PBEsol+U run on CrSbF6 (No. 148) finished: max. atomic spin moment m_s = 2.821 μB
MACE-MPA-0 (machine-learned potential) run on Hf2ZrTaO8 (No. 25) finished: bulk modulus B = 120 GPa
DFT-r2SCAN run on Cu10AlPt (No. 189) finished: heat of formation = -0.1 eV per atom
DFT (LDA) run on Hf5Sb4 (No. 193) finished: average DOS within approximately ±0.4 eV of the Fermi level = 0.571 states/eV per atom
DFT-r2SCAN run on La2YO2 (No. 139) finished: average DOS within approximately ±0.2 eV of the Fermi level = 1.019 states/eV per atom
SevenNet-l3i5 (machine-learned potential) run on L21 UNi2In, +3.6% biaxial strain in the (001) plane finished: average volume per atom = 18 Å³ per atom
r2SCAN+D3(BJ) run on carbon diselenide (No. 136), +1.5% shear strain between [110] and [001] finished: electron band mass = 1.13 m_0
DFT-HSE06 run on Sc4AsSe3 (No. 139) finished: average DOS within approximately ±0.2 eV of the Fermi level = 0.371 states/eV per atom, arithmetic mean of the Voigt and Reuss shear moduli = 50.06 GPa, E_VRH = 126.5 GPa, second-order elastic constant C11 = 209.3 GPa, second-order elastic constant C12 = 35.53 GPa, second-order elastic constant C13 = 33.16 GPa
optB86b-vdW run on RuAl2 (No. 70) (remark: doubtful: the gap is so narrow that the bands may be crossed or inverted) finished: theoretical minimum direct band gap = 1.196 eV
SCAN+rVV10 run on GeBiSbS4, sheet (remark: doubtful: it includes the strain energy of another functional's geometry) finished: heat of formation = -0.2 eV per atom
mBEEF run on hexagonal diplatinum silicide, +4.5% shear strain between [1-100] and [11-20] finished: average DOS within approximately ±0.2 eV of the Fermi level = 0.199 states/eV per atom
HSE12s run on LiNbPtZn (No. 216) finished: average volume per atom = 14 Å³ per atom
AM05 run on CoCrH6 (R-3) finished: max. atomic spin moment m_s = 2.190 μB
GAM run on Ge4SiC (P3m1) finished: theoretical bandgap energy = 0.0 eV
HSEsol run on Ce2Ir3PdSi4 (No. 115) finished: theoretical bandgap energy = 0.0 eV
DFT-PBEsol run on MnTiSb2 (No. 164), spins parallel finished: average volume per atom = 20 Å³ per atom
DFT-PBEsol run on Ta3Nb4Fe (P4/mmm), spins alternating (110) planes finished: magnetic moment = 0.0 μB/atom
DFT-r2SCAN run on NaLiMgZrSe4 (No. 10) finished: average volume per atom = 22 Å³ per atom
PET-OMAD-S (machine-learned potential) run on BaCaAl2Bi4 (No. 74) finished: arithmetic mean of the Voigt and Reuss shear moduli = 14.06 GPa, E_VRH = 37.00 GPa, ν_VRH = 0.316, longitudinal wave velocity of the polycrystalline aggregate = 2.631 km/s, transverse sound velocity v_t of the polycrystalline aggregate = 1.365 km/s, elastic Debye temperature θ_D = 147.5 K
DFT-PBEsol run on silver oxide (No. 62) finished: average volume per atom = 14 Å³ per atom; vs observed: Ag2O (Pn-3m): volume 17.50 Å³/atom (diffraction)
PET-OMat-S (machine-learned potential) run on Ag3Zn8 (C2/m) (remark: without LO-TO splitting) finished: highest phonon wavenumber at q = 0 (without LO–TO splitting) = 161 cm⁻¹
PBEsol+D3 run on Bi2Sb2SeTe5 (Cm) (remark: doubtful: it includes the strain energy of another functional's geometry) finished: heat of formation = -0.2 eV per atom
r2SCAN+rVV10 run on Ni2SbPO8 (No. 44) finished: magnetic moment = 0.2 μB/atom
HSE06+D3(BJ) run on In2STe2 (No. 12) finished: theoretical minimum direct band gap = 2.090 eV